Computed values

At the r²SCAN level, the (311) surface of Co2AlSn (Fm-3m) shows a work function of 4.32 eV.

At the r²SCAN level, ZrTi2O (Cmmm) shows a volume of 14.8 Å³/atom.

At the r²SCAN level, Ho2TaPt9 (P4/mmm) shows a bulk modulus of 217 GPa.

According to the study of adsorption in HSE06 (starting from r2SCAN's structures), a GeSiS4(110) slab (I-4) has an adsorption energy of CO by HSE06 of -0.21 eV.

At the HSE level, MgZn3O4 (Pmc21) shows a formation energy of -1.84 eV/atom.

At the r2SCAN+rVV10 level, SrCu3As2 (P-3m1) shows a density of 6.75 g/cm³, a cohesive energy of 3.86 eV/atom and a states at Fermi level of 0.51 per eV per atom.

At the r²SCAN level, SrLaCuS3 (Pnma) shows a binding energy of a hydrogen-like donor of 103.3 meV, an orbital radius of a hydrogen-like donor of 4.56 Å and a static permittivity that screens a point charge of 15.6.

At the TDDFT on the F centre (PBE0, in an embedded cluster) level, Na2BrCl (R-3m) shows a mean energy of the F centre's absorption band by TDDFT of 2.84 eV, a photon energy of the lowest part of the F centre's band by TDDFT of 2.62 eV and a splitting of the F centre's band by TDDFT of 0.32 eV.

At the HSE level, Er2CuGe4O12 (P-1) (remark: 4f levels left out) shows a theoretical band gap of 4.30 eV.

According to HSE, Zn4TeSe3 (P-43m) has a theoretical band gap of 2.13 eV.

According to r2SCAN, against HSE06's band edges, Sn on Sc's site in Sc11Nb3O24 (P1) has a defect's donor level, below the conduction-band bottom of 0.88 eV and a defect's deepest level, from the nearer band edge of 0.88 eV.

At the r²SCAN level, V2CdC (P63/mmc) shows a shear modulus of 85 GPa and a Young's modulus of 210 GPa.

According to r²SCAN, a B interstitial defect (B_i) in Hf12ZrN7 (R-3) has a binding energy of one added B atom of 1.88 eV, a volume that one added B atom takes up of 5.7 Å³ and a change of the cell's net moment with one B atom added of 0.00 μB.

At the r²SCAN level, Co8Ni23Ag (P4/mmm) shows a formation energy of 0.06 eV/atom.

According to r²SCAN, a PdP2(100) slab (C2/c) has a work function of 5.25 eV.

At the r²SCAN level, Sr2PbO4-type Cd2SnO4 shows a density of 7.62 g/cm³, an energy above competing phases of -15 meV/atom and a cohesive energy of 3.92 eV/atom.

According to r²SCAN, Ca3Pd6Ga2 (Im-3m) has a volume of 19.5 Å³/atom.

At the r²SCAN level, Ra3Bi2O8 (R-3m) shows an electronic permittivity by r2SCAN of 4.04.

According to r2SCAN+rVV10, Eu11Zn6Sb12 (C2/m) has a shear modulus of 31 GPa and a Young's modulus of 74 GPa.

At the r²SCAN level, MgHf5N5 (C2/m) shows a bulk modulus of 230 GPa.

At the r²SCAN level, Ca27(SeO)(O2)26 (I4mm) shows a density of 3.26 g/cm³, an energy above competing phases of 161 meV/atom and a cohesive energy of 4.64 eV/atom.

At the r²SCAN level, Ti3ReRh2 (P-3m1) (remark: the magnetic order is undecided) shows a largest atomic moment of 0.12 μB, a magnetisation of 0.04 T, a size of the spin polarisation at Fermi level of 13 % and a lead of parallel spins over the best other order of 1 meV per magnetic atom.

At the r2SCAN+rVV10 level, zircon-type LuPO4 shows a bulk modulus of 169 GPa. In experiments on LuPO4 (I41/amd), the bulk modulus is 169.3 GPa (Hill average of elastic constants measured by Brillouin scattering).

According to r²SCAN, Sc5Cd4 (P63/mcm) has a net magnetic moment of 0.00 μB/atom.

According to r2SCAN, harmonic, MgMoN2 (P63/mmc) has a lowest optical phonon at Γ (negative if imaginary) by r2SCAN of 123 cm⁻¹, a highest phonon at Γ without the LO shift by r2SCAN of 793 cm⁻¹, a lowest phonon among the waves that double the cell (negative if imaginary) by r2SCAN of 80 cm⁻¹, a most imaginary phonon (negative, or 0 if there is none) by r2SCAN of 0 cm⁻¹, a top of the phonon spectrum by r2SCAN of 798 cm⁻¹ and a mean phonon frequency by r2SCAN of 456 cm⁻¹.

According to r²SCAN, a dilute Cu solute in D03 Ta3W (Fm-3m) has a heat of solution of Cu of 0.65 eV, a heat of solution of Cu at saturation of 0.65 eV, a change of volume by one atom of Cu of -4.9 Å³ and an excess of the heat at saturation over that from the element of 0.00 eV.

According to r²SCAN, a Hg2ZnS3(100) slab (Cmc21) (remark: on (100), nearest to Hg and S) has a barrier to splitting gaseous H2 in r2SCAN of 1.143 eV, an energy of H2's fragments side by side in r2SCAN of 0.28 eV and a transition-state energy for splitting H2 in r2SCAN of 1.14 eV.

At the r2SCAN+rVV10 level, FeGa31Sb24As8 (Cm) shows a net magnetic moment of 0.00 μB/atom.

According to r2SCAN+rVV10, a L11 NiCu(02-21) slab has a work function of 4.77 eV.

At the r2SCAN+rVV10 level, Y2InSn3 (Cmmm) shows a shear modulus of 32 GPa and a Young's modulus of 82 GPa.

At the DD-r2SCANH with spin-orbit coupling level, wurtsalt ZnZrN2 shows a theoretical band gap of 3.37 eV.

At the r2SCAN+rVV10 level, SnTe5 (P-3m1) shows a density of 6.46 g/cm³, an energy above competing phases of 60 meV/atom, a cohesive energy of 2.70 eV/atom and a states at Fermi level of 0.17 per eV per atom.